Calculated properties

crystal	symmetry	method	result	lab value
Ti2Fe4O9	P-1, triclinic	HSE06	largest magnitude of the magnetisation integrated over one Fe-centred atomic sphere 3.95 Bohr magnetons; largest magnitude of the magnetisation integrated over one O-centred atomic sphere 0.12 Bohr magnetons	-
Mn2AsO6	P321, trigonal	HSE06	largest magnitude of the magnetisation integrated over one Mn-centred atomic sphere 3.40 Bohr magnetons	-
Sr5Cr5O14	R-3m	HSE06	largest magnitude of the magnetisation integrated over one Cr-centred atomic sphere 2.34 Bohr magnetons	-
NiRa2PoO6	R-3m, rhombohedral	HSE06	largest magnitude of the magnetisation integrated over one Ni-centred atomic sphere 1.67 Bohr magnetons	-
MnNa2Cl4	Pbam, orthorhombic	HSE06	largest magnitude of the magnetisation integrated over one Mn-centred atomic sphere 4.50 Bohr magnetons	-
Mg2Ag2F7	Fd-3m, cubic	HSE06	largest magnitude of the magnetisation integrated over one Ag-centred atomic sphere 0.35 Bohr magnetons; largest magnitude of the magnetisation integrated over one F-centred atomic sphere 0.19 Bohr magnetons	-
TlPtP2O8	R-3, rhombohedral	HSE06	largest magnitude of the magnetisation integrated over one Tl-centred atomic sphere 0.22 Bohr magnetons; largest magnitude of the magnetisation integrated over one O-centred atomic sphere 0.18 Bohr magnetons	-
Mn3TeO8	Cmc21	HSE06	largest magnitude of the magnetisation integrated over one Mn-centred atomic sphere 3.31 Bohr magnetons	-
RuKFr2F6	Fm-3m, cubic	HSE06	largest magnitude of the magnetisation integrated over one Ru-centred atomic sphere 0.66 Bohr magnetons	-
K2NiF4-type FeSr2O4	-	HSE06	largest magnitude of the magnetisation integrated over one Fe-centred atomic sphere 3.52 Bohr magnetons	ordered moment 3.5 μB (for Fe, the largest in a cycloid that falls to 1.9 μB, at 1.8 K, by neutron diffraction, on a powder)
PuVF6	P-1	HSE06	largest magnitude of the magnetisation integrated over one Pu-centred atomic sphere 4.41 Bohr magnetons; largest magnitude of the magnetisation integrated over one V-centred atomic sphere 1.53 Bohr magnetons	-
In2FeBiO6	R3, rhombohedral	HSE06	largest magnitude of the magnetisation integrated over one Fe-centred atomic sphere 4.05 Bohr magnetons; largest magnitude of the magnetisation integrated over one O-centred atomic sphere 0.10 Bohr magnetons	-
Ni2MgO3	P-3m1, trigonal	HSE06	largest magnitude of the magnetisation integrated over one Ni-centred atomic sphere 1.69 Bohr magnetons; largest magnitude of the magnetisation integrated over one O-centred atomic sphere 0.12 Bohr magnetons	-
lammerite (Cu3(AsO4)2)	P21/c	HSE06	largest magnitude of the magnetisation integrated over one Cu-centred atomic sphere 0.78 Bohr magnetons	-
V2(SO4)3	C2/c	HSE06	largest magnitude of the magnetisation integrated over one V-centred atomic sphere 1.54 Bohr magnetons	-
Nb4H3S8	P-6m2	HSE06	largest magnitude of the magnetisation integrated over one Nb-centred atomic sphere 0.49 Bohr magnetons	-